Simulation summary

Compound; Symmetry; Case; Functional; Remark; E_f [eV/atom]; experimental value
K2AgInBr6; Fm-3m; -; SevenNet-l3i5 (machine-learned potential); -; -1.2; -
Ti3InO6; R3; -; PBEsol; -; -2.6; -
Be2Zn; C2/c, #15; -; PBEsol; -; 0.1; -
Mo3Si8W; Immm, #71; -; SevenNet-l3i5 (machine-learned potential); -; -0.5; -
InGaAsSb; Pmm2; -; PBE; -; -0.2; -
epsilon-Ti2N; P42/mnm; -; LDA; doubtful: it includes the strain energy of another functional's geometry; -1.6; formation enthalpy -397.4 kJ/mol, or -1.373 eV/atom (handbook value quoted as experimental)
O2PbSn; Pmma, #51; 2D form, 1 layer; vdW-DF-cx; doubtful: it includes the strain energy of another functional's geometry; -1.2; -
MoReS4; Cm, #8; -; rev-vdW-DF2; doubtful: it includes the strain energy of another functional's geometry; -0.7; -
P2Sb; P2_1/m, #11; 2D form, 1 layer; PET-MAD-S 1.6 (machine-learned potential); doubtful: it includes the strain energy of another functional's geometry; 0.3; -
CaHfIrZn; F-43m, #216; -; PBEsol; -; -0.3; -
NbW2MoS8; P-6m2; -; optB88-vdW; -; -1.1; -
C2O4Pb; P-1, #2; 2D form, 1 layer; rev-vdW-DF2; -; -1.2; -
C11b MoSi2; -; -; r²SCAN; doubtful: it includes the strain energy of another functional's geometry; -0.5; formation enthalpy -31 kcal/mol (298 K)
D019 Co3Nb; -; -; WC; doubtful: it includes the strain energy of another functional's geometry; -0.2; Co3Nb (phase not stated): formation enthalpy -14.1 kcal/mol, or -0.153 eV/atom (298 K)
HfZr; R-3m, #166; -; PET-OMAD-S (machine-learned potential); -; 0.0; -
TaNbRu2; P4/mmm; -; r²SCAN; -; -0.3; -
D022-Ga3Ti; -; -; LDA; doubtful: it includes the strain energy of another functional's geometry; -0.4; -
HfMoO5; Pmc2_1, #26; -; r²SCAN; -; -2.6; -
YScTa2O8; P2; -; MACE-MPA-0+D3(BJ) (machine-learned potential); -; -3.4; -
Ta2NbC3; P-3m1; -; PET-OMAD-S (machine-learned potential); -; -0.7; -
tetragonal scheelite BiO4V; I4_1/a, #88; -; PBEsol; -; -2.0; -
LuNi2B2C; I4/mmm; -; PBE; doubtful: it includes the strain energy of another functional's geometry; -0.5; -
WP; I41md; -; PET-OMat-S (machine-learned potential); -; -0.4; -
ferroelectric LiO3Ta; R3c, #161; -; PBE; doubtful: it includes the strain energy of another functional's geometry; -2.7; formation enthalpy -1416 kJ/mol (rhombohedral, powder, 298 K, oxide melt solution calorimetry with thermochemical cycle)